- InO [I4/mmm]: r2SCAN+rVV10 volume per atom 18.0 Å3/atom
- InMoS3 [P312]: rev-vdW-DF2 volume per atom 21.4 Å3/atom
- HfBi₂O₄S [P4/mmm]: r2SCAN+rVV10 volume per atom 14.7 Å3/atom
- AuNaO₂ [Cmcm]: DFT-r2SCAN volume per atom 14.6 Å3/atom
- pyrargyrite Ag3SbS3 [R3c]: r2SCAN+rVV10 volume per atom 21.9 Å3/atom [measured: volume 21.91 Å³/atom (diffraction)]
- PtSi2O5 [Pnma]: DFT-HSE06 volume per atom 16.4 Å3/atom
- BiTlSe₂ [R-3m]: r2SCAN+rVV10 volume per atom 29.7 Å3/atom
- Cd₂AsBr [I-42d]: r2SCAN+rVV10 volume per atom 30.6 Å3/atom
- Po₃Se₄ [P-1]: r2SCAN+rVV10 volume per atom 30.2 Å3/atom
- Ga₂CdHg₃Mg₂Cu₂Te₁₀ [C2]: DFT-r2SCAN volume per atom 31.7 Å3/atom
- Zn₂Ge₅N₈ [Cmc2₁]: DFT-r2SCAN volume per atom 11.7 Å3/atom
- L10 PdFe: DFT-r2SCAN volume per atom 13.7 Å3/atom
- LiPt2 [R-3m]: rev-vdW-DF2 volume per atom 14.4 Å3/atom [measured: LiPt2 (Fd-3m): volume 18.29 Å³/atom (diffraction)]
- Nb₄TiHf [P4/mmm]: DFT-r2SCAN volume per atom 18.6 Å3/atom
- LuKO₂ [R-3m]: DFT-HSE06 volume per atom 15.4 Å3/atom
- MoVO₅F [P31m]: r2SCAN+U volume per atom 14.7 Å3/atom
- Cu3Ti2Ta2O12 [Pn-3]: r2SCANh volume per atom 10.7 Å3/atom
- Al₃Ru [I4/mmm]: DFT-r2SCAN volume per atom 14.2 Å3/atom
- Mo₂ZrO₈ [P-3m1]: r2SCAN+rVV10 volume per atom 15.3 Å3/atom [measured: Mo2ZrO8 (C2/c): volume 13.00 Å³/atom (diffraction)]
- W2MoB3 [Cmcm]: r2SCAN+D4 volume per atom 10.2 Å3/atom
- Ta₂CaN₄ [R-3m]: rev-vdW-DF2 volume per atom 14.1 Å3/atom
- SnCa₄Te₅ [I4/mmm]: r2SCAN+rVV10 volume per atom 32.0 Å3/atom
- WSeS [P-3m1]: r2SCAN+D4 volume per atom 19.5 Å3/atom
- antiperovskite Li₃HTe: DFT-r2SCAN volume per atom 14.8 Å3/atom